At the r²SCAN+rVV10 level, Na₂CeCuCl₈ (P1̄) shows a calculated energy band gap of 1.0 eV.
According to HSE, C₇H₇BrOS (P2₁2₁2₁) has a calculated energy band gap of 4.6 eV.
According to HSE, Zn₂VIO₇ (Pc) has a calculated energy band gap of 4.2 eV.
At the r²SCAN level, MoIr₂Zn (P4/mmm) shows a calculated energy band gap of 0.0 eV.
At the HSE level, Ba₂TmMoO₆ (I4/mmm) (remark: 4f levels left out) shows a calculated energy band gap of 1.2 eV.
At the HSE level, BaLa₂O₄ (Cmcm) shows a calculated energy band gap of 4.0 eV.
According to r²SCAN, Zr₃NiSb₇ (Pnma) has a calculated energy band gap of 0.0 eV.
At the r²SCAN level, Ba₂Mg₄Sn₃Bi (P4̄m2) shows a calculated energy band gap of 0.0 eV.
According to r²SCAN, calcium magnesium disilicate (C2/c) has a calculated energy band gap of 5.4 eV.
According to r²SCAN, cubic copper oxoselenite has a calculated energy band gap of 1.3 eV. When it is measured, the band gap is 2.5 eV (cubic chiral, single crystal, 15 K, spectroscopic ellipsometry).
According to HSE, RbThS₂F (P2₁/m) has a calculated energy band gap of 3.9 eV.
At the HSE level, Li₄ScNp₃S₈ (R3̄m) shows a calculated energy band gap of 0.7 eV.
According to HSE, LiBe₂AsH₂ (P2₁/m) has a calculated energy band gap of 3.5 eV.
According to HSE, Y₂TeSe₂ (Immm) has a calculated energy band gap of 2.1 eV.
At the HSE level, K₂(NO₂)(NO₃) (P1) shows a calculated energy band gap of 4.3 eV.
According to HSE, PuO(OH) (P2₁/m) has a calculated energy band gap of 2.8 eV.